DFT results

crystal  space group  system  functional  remark  result  expt.
ordered CaGa$_{1.5}$Al$_{0.5}$  Cm  -  GGA-PBEsol  -  atomic volume 20.8 Å³/atom  -
ZnN2H4Te  P21  neutral H vacancy (site 3 of 4), 32-atom cell  GGA-PBEsol  doubtful  calculated largest energy gap near the Fermi level 1.586 eV  -
Cs$_2$MnSe$_2$ (cesium manganese selenide)  Ibam  substitutional P impurity at the Se site (PSe), 1 in 12  r2SCAN50  not the ground state; doubtful  calculated largest energy gap near the Fermi level 3.740 eV  -
ordered Ba$_{0.5}$Sr$_{0.5}$NiO$_3$  P$\bar{6}$m2  -  HISS+SOC  doubtful  hole effective mass (harmonic mean over directions) 2.196 mₑ  -
Pb2SeTe  Pmmn  (100) surface, 4.4 Å film  HSE12  -  calculated direct gap E$_g$,dir 1.913 eV  bulk PbSe0.5Te0.5 (alloy, Fm-3m): band gap 0.3 eV (300 K, optical gap)
InGa$_5$AlAs$_7$ (indium gallium aluminum arsenide)  Cm  -  r2SCAN meta-GGA  -  lattice parameter a 13.44 Å; unit-cell parameter b 4.049 Å; unit-cell edge length c 12.17 Å  -
(110) intermetallic TiRhCu surface  I4mm  6.7 Å film  r2SCAN meta-GGA  -  mean nearest-neighbor separation 2.527 Å; film thickness measured between the outermost atomic centers 4.471 Å; smallest interatomic separation 2.432 Å  -
USb  Fm-3m  (001) surface, 12.2 Å film  r2SCAN meta-GGA  doubtful: the run may have ended in a false, metastable or unconverged electronic or spin state  net spin moment 1.47 μ_B/atom  -
(10$\bar{1}$0) intermetallic FeGa$_2$Al$_6$ surface  P$\bar{6}$2m  12.1 Å film  WC  -  net spin moment 0.06 μ_B/atom  -
SiSSe  P21/c  sheet, 3 layers  r2SCAN+D3(BJ)  -  energy of cleavage 0.24 J/m²  -
intermetallic Y$_3$PdIn$_5$  P31m  neutral Y antisite on the In site (YIn) (9-fold site), 27-atom cell  GGA-PBEsol  -  density of states within about 0.4 eV of the Fermi energy 0.494 states/eV per atom  -
SrMg11Ni  C2/m  neutral Mg vacancy (next to 12 Mg, 1 Ni and 1 Sr), 52-atom cell  DFT-LDA  -  density of states within about 0.4 eV of the Fermi energy 0.554 states/eV per atom  -